Computed values

V2Ru3Ge2 (R3m, rhombohedral); PET-OMat-S (machine-learned potential); enthalpy of formation -0.32 eV per atom
rock-salt ZrC (Fm-3m); AM05; density of states within about 0.4 eV of the Fermi energy 0.168 states/eV per atom
Mn3Fe3Ge2 (Pmmn), 2 + 2 superlattice; r²SCAN (remark: doubtful: it includes the strain energy of another functional's geometry); enthalpy of formation 0.07 eV per atom
SnSeS (I2_12_12_1, orthorhombic), 1:1 superlattice; PBEsol+D3(BJ) (remark: doubtful); orientationally averaged effective hole mass (harmonic average) 0.585 m₀
TiCd (P4/nmm, tetragonal); MACE-MPA-0 (machine-learned potential); enthalpy of formation -0.06 eV per atom
Li2AuSb (F-43m); r²SCAN; mean atomic volume 17.5 Å³/atom [experimental value: volume = 16.71 Å³/atom (diffraction)]
LiCoIrSi (F-43m, cubic), 1:1 superlattice; SevenNet-0 (machine-learned potential); mean atomic volume 11.6 Å³/atom
Ir3Sn (Pm-3m, cubic); r²SCAN; enthalpy of formation 0.04 eV per atom
HfZrFe7 (Cm, monoclinic), 1:1 superlattice; PBEsol; ρ 9.335 g cm⁻³; mean distance to the closest neighbouring atom 2.493 Å; cell length a 4.758 Å; cell parameter along the b axis 8.245 Å; cell length c 6.198 Å; β angle of the conventional unit cell 104.8 deg
Y2Co3Ru3Ni4 (P6/mmm), 1 + 1 superlattice; MS-B86bl (remark: doubtful: it includes the strain energy of another functional's geometry); enthalpy of formation -0.11 eV per atom
MgZrCo2Ni2 (Imm2), 1 + 1 superlattice; rVV10; enthalpy of formation -0.31 eV per atom
VZnGa2 (I-4m2, tetragonal); r²SCAN; enthalpy of formation -0.14 eV per atom
NbWC2 (Pmm2, orthorhombic), 3:3 superlattice; PBEsol; theoretical band gap 0.00 eV
Cs2AgCuTe2 (P-6m2); TPSSh; theoretical band gap 1.18 eV
LaYOs4 (Pmma, orthorhombic), 2:2 superlattice; LDA+SOC; density of states within about 0.4 eV of the Fermi energy 1.006 states/eV per atom
Sr3MgSe2S2 (P4mm), 2 + 2 superlattice; SCAN+rVV10 (remark: doubtful: it includes the strain energy of another functional's geometry); enthalpy of formation -2.10 eV per atom
Zr8Rh2FeNi (P422, tetragonal), 1:1 superlattice; LAK; density of states within about 0.4 eV of the Fermi energy 1.102 states/eV per atom
Pt10SnPb (Pmma), 2 + 2 superlattice; PET-OMat-S (machine-learned potential); mean atomic volume 16.6 Å³/atom
WIr4 (I4/m, tetragonal); PET-OMat-S (machine-learned potential); mean atomic volume 14.8 Å³/atom
CaBiSbO4 (Cm, monoclinic), 1:1 superlattice; PBEsol; enthalpy of formation -1.84 eV per atom
MoPt3 (Pm-3m, cubic); r²SCAN (remark: doubtful: it includes the strain energy of another functional's geometry); enthalpy of formation -0.15 eV per atom
Ta6AlGa (C2/m, monoclinic), 2:2 superlattice; r²SCAN; enthalpy of formation -0.19 eV per atom
Y2Co4SiGe (C2/m, monoclinic), 2:2 superlattice; PBEsol; average distance between Si and its 5 nearest neighbours 2.272 Å; average distance between Ge and its 5 nearest neighbours 2.326 Å
Cr2Ru5Rh5 (Pmma, orthorhombic), 2:2 superlattice; r²SCAN; mean atomic volume 13.3 Å³/atom